Benchmark for Li2VF6 (P42/mnm)

Lattice constant a. Calculations give 4.566 Å with r²SCAN, 4.667 Å with PBE+U and 4.587 Å with PBEsol. Measurements give 4.6 Å (powder X-ray diffraction).

Lattice constant c. Calculations give 8.915 Å with r²SCAN, 9.115 Å with PBE+U and 8.911 Å with PBEsol. Measurements give 8.966 Å (powder X-ray diffraction).